- demicheleite-(Cl) (BiClS): PBE+D3(BJ) first-shell Bi bond distance (max.) 2.919 Å
- SbNbAs2I2 in Imm2: GGA-PBE theoretical VBM–CBM gap 0.00 eV
- I₃S₂SbSn₂ in Cmcm, under biaxial strain of +2% in the (010) plane: rev-vdW-DF2 E(ε) − E(0) 4.859 meV atom⁻¹, mean in-plane stress (negative in compression) 1.280 GPa
- BN₂Sc in P6̄m2: rev-vdW-DF2 average volume per atom 14.2 Å^3/atom
- Bi₂SSeTe, two-dimensional crystal: HSE06@PBE theoretical smallest direct gap 1.771 eV
- NaCl-type SeYb, under biaxial strain of +3% in the (001) plane: TPSS average volume per atom 26.9 Å^3/atom; vs measured: unstrained SeYb (Fm-3m): volume = 26.09 Å³/atom (diffraction)
- O₂Rh in I4₁/amd: MACE-MPA-0 (machine-learned potential) average volume per atom 12.6 Å^3/atom
- L12-ordered Fe₃Pt, under biaxial strain of +2% in the (001) plane: GGA-PBE density ρ 11.55 g/cc, avg. NN distance r_NN 2.619 Å, minimum first-shell coordination distance d_min of Pt 2.619 Å, first-shell Pt bond distance (max.) 2.692 Å, strain perpendicular to the (001) plane -3.633 %